First-principles data

Q: What does r²SCAN-L give for Sn2Pd6Sc in P-62m?
A: The V/N is 17.1 Å^3/atom.

Q: What does GGA-PBEsol give for B2 IrAl in Pm-3m (+0.75% biaxial strain in the (111) plane)?
A: The V/N is 13.5 Å^3/atom.

Task: estimate the r²SCAN result for Hg2CdTe3 in Cmc21.
Answer: V/N 35.5 Å^3/atom

Q: What does GGA-PBEsol give for CuNiRh6 in C2/m?
A: The V/N is 12.9 Å^3/atom.

Q: What does r²SCAN+D3(BJ) give for C16H6F4N2O2 in P21/c (at 6 GPa)?
A: The V/N is 8.3 Å^3/atom.
Experiment gives C16H6F4N2O2 (P21/c) at ambient pressure a volume of 10.29 Å³/atom (100 K, diffraction).

Task: estimate the vdW-DF2 result for GaPt in Pm-3m.
Answer: V/N 17.2 Å^3/atom

Q: What does HISS give for dicesium plutonium hexachloride in P-3m1?
A: The V/N is 33.5 Å^3/atom.
Experimentally, it has a volume of 32.26 Å³/atom (diffraction).

Task: estimate the r²SCAN result for HgBeGeSe4 in I-4.
Answer: V/N 24.3 Å^3/atom

Task: estimate the AM05 result for Cu2BeSiTe4 in I-42m.
Answer: V/N 24.7 Å^3/atom

Task: estimate the WC result for Hg3Mg3Se4Te2 in P3m1 (at 1 GPa).
Answer: V/N 29.4 Å^3/atom

Task: estimate the GGA-PBEsol result for AlIn7Sb8 in Pmm2.
Answer: V/N 26.2 Å^3/atom

Task: estimate the GGA-PBEsol result for Pb2Sn6O in P-3m1.
Answer: V/N 24.8 Å^3/atom

Q: What does r²SCAN give for potassium tetrachloroplumbate(II) in C2/m (+1.6% biaxial strain in the (001) plane)?
A: The V/N is 31.9 Å^3/atom.

Task: estimate the rev-vdW-DF2 result for Cr2Te2BrI in Pmm2 (spins alternating (010) planes).
Answer: V/N 28.0 Å^3/atom

Q: What does HSE06 give for NiLaAs2 in P4/nmm (-1% biaxial strain in the (001) plane)?
A: The V/N is 20.2 Å^3/atom.

Task: estimate the HSE06 result for Al6GaSb4As3 in R3m (+1.5% biaxial strain in the (0001) plane).
Answer: V/N 27.0 Å^3/atom

Q: What does PET-MAD-S 1.6 (machine-learned potential) give for ZnCu2Br2I2 in P1?
A: The V/N is 28.2 Å^3/atom.

Q: What does BEEF-vdW give for VNb3 in Cmcm (-3% uniaxial strain along [001])?
A: The V/N is 16.9 Å^3/atom.

Task: estimate the r²SCAN+D3(BJ) result for Nb6HfC2N5 in Imm2.
Answer: V/N 10.9 Å^3/atom

Task: estimate the GFN1-xTB (tight binding) result for Ga2PAs in P3m1.
Answer: V/N 23.2 Å^3/atom

Task: estimate the MACE-MPA-0 (machine-learned potential) result for lanthanum orthoarsenate in I41/amd.
Answer: V/N 15.4 Å^3/atom

Q: What does r²SCAN+D4 give for CBr4N2S3 in Pna21 (at 3 GPa)?
A: The V/N is 20.6 Å^3/atom.

Task: estimate the HSE06 result for B6As5Sb in Pm (-3% biaxial strain in the (100) plane).
Answer: V/N 13.6 Å^3/atom

Task: estimate the PET-OMat-S (machine-learned potential) result for Ge5Si5C2 in Cm.
Answer: V/N 17.9 Å^3/atom